## Bi$_2$Mg$_4$O$_9$ (P$\bar{3}$c1, no. 165), at 600 K
r2SCAN results
a-axis lattice thermal conductivity: 3.6 W/mK
b-axis lattice thermal conductivity: 3.6 W/mK
κ$_L$ along c: 4.1 W/mK

## BaSrS2 (R-3m), at 600 K
r2SCAN+rVV10 results
κ$_{ph}$: 2.8 W/mK
isotopically pure lattice thermal conductivity: 2.9 W/mK
lattice contribution to the thermal conductivity with 100 nm grains: 2.0 W/mK
phonon thermal diffusivity: 2.1 mm²/s
C$_V$: 1.37 MJ/(m³ K)
C$_v$-weighted anharmonic phonon linewidth as % of frequency: 3.9

## CoTiF$_6$ (R$\bar{3}$, no. 148), at 300 K
r2SCAN+U results
a-axis lattice thermal conductivity: 3.7 W/mK
b-axis lattice thermal conductivity: 3.7 W/mK
κ$_L$ along c: 5.2 W/mK

## BaCrF$_5$ (P2$_1$2$_1$2$_1$, no. 19), at 600 K
r2SCAN+U results
κ$_{ph}$: 0.90 W/mK
isotopically pure lattice thermal conductivity: 0.90 W/mK
lattice contribution to the thermal conductivity with 100 nm grains: 0.86 W/mK
phonon thermal diffusivity: 0.32 mm²/s
C$_V$: 2.83 MJ/(m³ K)
C$_v$-weighted anharmonic phonon linewidth as % of frequency: 7.8

## 3R-copper indium oxide, at 300 K
r2SCAN results
a-axis lattice thermal conductivity: 26 W/mK
b-axis lattice thermal conductivity: 26 W/mK
κ$_L$ along c: 37 W/mK

## double perovskite Sr$_2$MnUO$_6$, at 300 K
r2SCAN+U results
a-axis lattice thermal conductivity: 3.0 W/mK
b-axis lattice thermal conductivity: 2.8 W/mK
κ$_L$ along c: 3.1 W/mK

## BaIn$_2$Te$_4$ (P4/nbm, no. 125), at 300 K
r2SCAN+rVV10 results
a-axis lattice thermal conductivity: 1.3 W/mK
b-axis lattice thermal conductivity: 1.3 W/mK
κ$_L$ along c: 2.2 W/mK

## bismuth scandate (BiScO$_3$) (R3c, no. 161), at 300 K
r2SCAN results
κ$_{ph}$: 3.2 W/mK
isotopically pure lattice thermal conductivity: 3.2 W/mK
lattice contribution to the thermal conductivity with 100 nm grains: 2.4 W/mK
phonon thermal diffusivity: 1.3 mm²/s
C$_V$: 2.46 MJ/(m³ K)
C$_v$-weighted anharmonic phonon linewidth as % of frequency: 4.5

## chlorosodalite (Na$_4$Al$_3$Si$_3$O$_{12}$Cl), at 600 K
r2SCAN results
κ$_{ph}$: 2.7 W/mK
isotopically pure lattice thermal conductivity: 2.7 W/mK
lattice contribution to the thermal conductivity with 100 nm grains: 2.1 W/mK
phonon thermal diffusivity: 1.1 mm²/s
C$_V$: 2.41 MJ/(m³ K)
C$_v$-weighted anharmonic phonon linewidth as % of frequency: 5.2

## α-cobalt(II) pyrophosphate, at 600 K
r2SCAN+U results
a-axis lattice thermal conductivity: 2.4 W/mK
b-axis lattice thermal conductivity: 2.1 W/mK
κ$_L$ along c: 2.3 W/mK

## Bi$_2$Se$_2$S (R$\bar{3}$m, no. 166), at 300 K
r2SCAN+rVV10 results
a-axis lattice thermal conductivity: 3.1 W/mK
b-axis lattice thermal conductivity: 3.1 W/mK
κ$_L$ along c: 0.94 W/mK

## Sr2CuZn2P3 (P63/mmc), at 300 K
r2SCAN results
a-axis lattice thermal conductivity: 7.0 W/mK
b-axis lattice thermal conductivity: 7.0 W/mK
κ$_L$ along c: 3.7 W/mK

## D022 NbPd$_3$ (I4/mmm, no. 139), at 600 K
r2SCAN results
remark: metallic, and in good metals electrons carry most of the heat; by r2SCAN, their part is 56 W/(m K) at 300 K; the lattice part leaves out scattering by electrons, so may be too high
κ$_{ph}$: 4.8 W/mK
isotopically pure lattice thermal conductivity: 4.9 W/mK
lattice contribution to the thermal conductivity with 100 nm grains: 4.2 W/mK
phonon thermal diffusivity: 1.8 mm²/s
C$_V$: 2.68 MJ/(m³ K)
C$_v$-weighted anharmonic phonon linewidth as % of frequency: 1.8

## La$_3$BiO$_7$ (Cmcm, no. 63), at 300 K
r2SCAN results
κ$_{ph}$: 3.4 W/mK
isotopically pure lattice thermal conductivity: 3.4 W/mK
lattice contribution to the thermal conductivity with 100 nm grains: 2.3 W/mK
phonon thermal diffusivity: 1.5 mm²/s
C$_V$: 2.18 MJ/(m³ K)
C$_v$-weighted anharmonic phonon linewidth as % of frequency: 4.4

## β-iron tetraphosphide (C2/c, no. 15), at 600 K
r2SCAN results
κ$_{ph}$: 22 W/mK
isotopically pure lattice thermal conductivity: 22 W/mK
lattice contribution to the thermal conductivity with 100 nm grains: 14 W/mK
phonon thermal diffusivity: 8.1 mm²/s
C$_V$: 2.69 MJ/(m³ K)
C$_v$-weighted anharmonic phonon linewidth as % of frequency: 0.45

## SrNb2O6 (P21/c), at 300 K
r2SCAN results
a-axis lattice thermal conductivity: 5.1 W/mK
b-axis lattice thermal conductivity: 3.6 W/mK
κ$_L$ along c: 3.5 W/mK

## Sr$_6$N$_2$Te$_3$ (I4/mmm, no. 139), at 600 K
r2SCAN+rVV10 results
κ$_{ph}$: 1.1 W/mK
isotopically pure lattice thermal conductivity: 1.1 W/mK
lattice contribution to the thermal conductivity with 100 nm grains: 0.97 W/mK
phonon thermal diffusivity: 0.82 mm²/s
C$_V$: 1.34 MJ/(m³ K)
C$_v$-weighted anharmonic phonon linewidth as % of frequency: 6.0

## scheelite-type strontium molybdate (I4$_1$/a, no. 88), at 300 K
r2SCAN results
κ$_{ph}$: 3.7 W/mK
isotopically pure lattice thermal conductivity: 3.8 W/mK
lattice contribution to the thermal conductivity with 100 nm grains: 2.9 W/mK
phonon thermal diffusivity: 1.7 mm²/s
C$_V$: 2.16 MJ/(m³ K)
C$_v$-weighted anharmonic phonon linewidth as % of frequency: 2.1
measured: thermal conductivity = 4.2 W/(m K) (in the basal plane, 300 K)

## ZnNiP$_2$O$_7$ (P$\bar{1}$, no. 2), at 300 K
r2SCAN+U results
κ$_{ph}$: 3.9 W/mK
isotopically pure lattice thermal conductivity: 3.9 W/mK
lattice contribution to the thermal conductivity with 100 nm grains: 2.8 W/mK
phonon thermal diffusivity: 1.5 mm²/s
C$_V$: 2.56 MJ/(m³ K)
C$_v$-weighted anharmonic phonon linewidth as % of frequency: 2.3

## CrAsSe$_4$ (C2/m, no. 12), at 300 K
r2SCAN+rVV10 results
remark: metallic, and in good metals electrons carry most of the heat; the lattice part leaves out scattering by electrons, so may be too high
a-axis lattice thermal conductivity: 3.0 W/mK
b-axis lattice thermal conductivity: 7.5 W/mK
κ$_L$ along c: 9.7 W/mK

## ZrGa2-type TiAl$_2$, at 600 K
r2SCAN results
remark: metallic, and in good metals electrons carry most of the heat; by r2SCAN, their part is 45 W/(m K) at 300 K; the lattice part leaves out scattering by electrons, so may be too high
κ$_{ph}$: 12 W/mK
isotopically pure lattice thermal conductivity: 13 W/mK
lattice contribution to the thermal conductivity with 100 nm grains: 10 W/mK
phonon thermal diffusivity: 4.8 mm²/s
C$_V$: 2.54 MJ/(m³ K)
C$_v$-weighted anharmonic phonon linewidth as % of frequency: 0.80

## Ba3MgSi2 (Ibam), at 300 K
r2SCAN results
a-axis lattice thermal conductivity: 1.3 W/mK
b-axis lattice thermal conductivity: 1.4 W/mK
κ$_L$ along c: 1.7 W/mK

## olivine-type Ca$_2$GeS$_4$, at 300 K
r2SCAN+rVV10 results
a-axis lattice thermal conductivity: 2.6 W/mK
b-axis lattice thermal conductivity: 3.9 W/mK
κ$_L$ along c: 4.7 W/mK

## CuNiFeF$_6$ (P4$_2$nm, no. 102), at 300 K
r2SCAN+U results
κ$_{ph}$: 3.6 W/mK
isotopically pure lattice thermal conductivity: 3.6 W/mK
lattice contribution to the thermal conductivity with 100 nm grains: 3.1 W/mK
phonon thermal diffusivity: 1.2 mm²/s
C$_V$: 3.12 MJ/(m³ K)
C$_v$-weighted anharmonic phonon linewidth as % of frequency: 4.1

## Sr$_2$Hf$_7$O$_{16}$ (R$\bar{3}$, no. 148), at 600 K
r2SCAN results
κ$_{ph}$: 3.2 W/mK
isotopically pure lattice thermal conductivity: 3.2 W/mK
lattice contribution to the thermal conductivity with 100 nm grains: 2.6 W/mK
phonon thermal diffusivity: 1.0 mm²/s
C$_V$: 3.08 MJ/(m³ K)
C$_v$-weighted anharmonic phonon linewidth as % of frequency: 5.1

## MnInCrO$_4$ (Imma, no. 74), at 600 K
r2SCAN+U results
a-axis lattice thermal conductivity: 10 W/mK
b-axis lattice thermal conductivity: 9.7 W/mK
κ$_L$ along c: 9.2 W/mK

## In$_3$CrO$_6$ (R$\bar{3}$, no. 148), at 600 K
r2SCAN+U results
a-axis lattice thermal conductivity: 6.6 W/mK
b-axis lattice thermal conductivity: 6.6 W/mK
κ$_L$ along c: 5.6 W/mK

## Co2MnSe4 (C2/m), at 300 K
r2SCAN results
remark: metallic, and in good metals electrons carry most of the heat; the lattice part leaves out scattering by electrons, so may be too high
a-axis lattice thermal conductivity: 2.8 W/mK
b-axis lattice thermal conductivity: 5.9 W/mK
κ$_L$ along c: 4.2 W/mK

## Cu4HfSe4 (I-42m), at 300 K
r2SCAN results
κ$_{ph}$: 2.2 W/mK
isotopically pure lattice thermal conductivity: 2.2 W/mK
lattice contribution to the thermal conductivity with 100 nm grains: 1.4 W/mK
phonon thermal diffusivity: 1.2 mm²/s
C$_V$: 1.92 MJ/(m³ K)
C$_v$-weighted anharmonic phonon linewidth as % of frequency: 4.1

## Nb$_2$PdSe$_2$S$_4$ (C2/m, no. 12), at 300 K
r2SCAN+rVV10 results
a-axis lattice thermal conductivity: 2.7 W/mK
b-axis lattice thermal conductivity: 28 W/mK
κ$_L$ along c: 12 W/mK

## Ag$_2$BeSnSe$_4$ (I$\bar{4}$, no. 82), at 300 K
r2SCAN+rVV10 results
a-axis lattice thermal conductivity: 0.77 W/mK
b-axis lattice thermal conductivity: 0.77 W/mK
κ$_L$ along c: 0.56 W/mK

## SnTa2O6 (C2/c), at 300 K
r2SCAN results
a-axis lattice thermal conductivity: 2.7 W/mK
b-axis lattice thermal conductivity: 2.9 W/mK
κ$_L$ along c: 4.1 W/mK